With MACE-MPA-0+D3(BJ) (machine-learned potential), we obtain for tetragonal Mg1 O2 Sn1 in P4mm, No. 99 (at 4 GPa) a volume of 15.8 Å³/atom.
With PBE, we obtain for RuCoNiSi6 in P3m1 (+0.75% biaxial strain in the (0001) plane) a volume of 13.9 Å³/atom.
Calculations on orthorhombic Mo1 Nb2 O8 V1 in Cmm2, No. 35 with r2SCAN (remark: not the ground state; doubtful) yield a volume of 11.2 Å³/atom.
Measurements on unstrained Ge1 O6 Te2 (P21/c) find a volume of 14.81 Å³/atom (293 K, diffraction). Calculations on monoclinic Ge1 O6 Te2 in P2₁/c, No. 14 (+3% uniaxial strain along [001]) with CHGNet 0.3.0 (machine-learned potential) yield a volume of 15.8 Å³/atom.
With r2SCAN, we obtain for tetragonal H8 Hf1 Ti1 V4 in I4̄, No. 82 a volume of 7.8 Å³/atom.
Experimentally, Ag1 Cd1 (Pm-3m) has a volume of 18.46 Å³/atom (diffraction). Calculations on cubic Ag1 Cd1 in Fd3̄m, No. 227 with LDA yield a volume of 17.4 Å³/atom.
Calculations on monoclinic Al2 B1 In1 N4 in Pm, No. 6 with PBE yield a volume of 10.6 Å³/atom.
Calculations on trigonal Nb3 Se7 Te1 W1 in P3m1, No. 156 (-1.5% biaxial strain in the (0001) plane) with GFN1-xTB (tight binding) yield a volume of 17.3 Å³/atom.
Calculations on trigonal zirconium(IV) selenide in P3̄m1, No. 164 with LDA yield a volume of 23.4 Å³/atom.
With PBE+U, we obtain for monoclinic Ba2 Ca2 F10 Mn1 in C2/m, No. 12 a volume of 16.4 Å³/atom.
Calculations on cubic C1 N3 V4 in Pm3̄m, No. 221 (-3.6% uniaxial strain along [001]) with r2SCAN yield a volume of 8.5 Å³/atom.
In experiments on Cd4 K1 P3 (R-3m), the volume is 24.20 Å³/atom (200 K, diffraction). With LDA, we obtain for rhombohedral Cd4 K1 P3 in R3̄m, No. 166 a volume of 22.9 Å³/atom.
With SevenNet-0 (machine-learned potential), we obtain for NbZrTaO6 in P3m1 a volume of 10.8 Å³/atom.
Calculations on MgCd3ZnTe5 in Cm (-1% biaxial strain in the (001) plane) with r2SCAN yield a volume of 33.2 Å³/atom.
With PBEsol, we obtain for tetragonal Mg1 S6 Sr2 W1 in I4/m, No. 87 a volume of 21.4 Å³/atom.
With LAK, we obtain for rhombohedral lithium indate in R3̄m, No. 166 (-1.5% uniaxial strain along [0001]) a volume of 11.1 Å³/atom.
Measurements on TiAg (P4/mmm) at ambient pressure find a volume of 17.17 Å³/atom (diffraction). Calculations on TiAg in P-6m2 (at 7.5 GPa) with LDA yield a volume of 15.2 Å³/atom.
When Lu2Si2O7 (C2/m) is measured, the volume is 12.51 Å³/atom (293 K, diffraction). With PBEsol, we obtain for Lu2Si2O7 in C2/m a volume of 12.6 Å³/atom.
With MACE-MPA-0 (machine-learned potential), we obtain for Lu4CoSn8 in Pmm2 (+1% biaxial strain in the (001) plane) a volume of 24.4 Å³/atom.
Calculations on rhombohedral thallium bismuth diselenide in R3̄m, No. 166 with rev-vdW-DF2 yield a volume of 30.5 Å³/atom.
Calculations on Cd2Hg2ZnTe5 in Imm2 with PBEsol yield a volume of 33.2 Å³/atom.
In the lab, Na1 Sb1 (P21/c) shows a volume of 29.80 Å³/atom (diffraction). With r2SCAN, we obtain for cubic Na1 Sb1 in Fm3̄m, No. 225 a volume of 30.2 Å³/atom.
With GFN1-xTB (tight binding), we obtain for trigonal Al1 Ga2 P3 in P3m1, No. 156 a volume of 22.1 Å³/atom.
With PBE+D3(BJ), we obtain for orthorhombic Au1 F4 In1 in Cmmm, No. 65 a volume of 17.4 Å³/atom.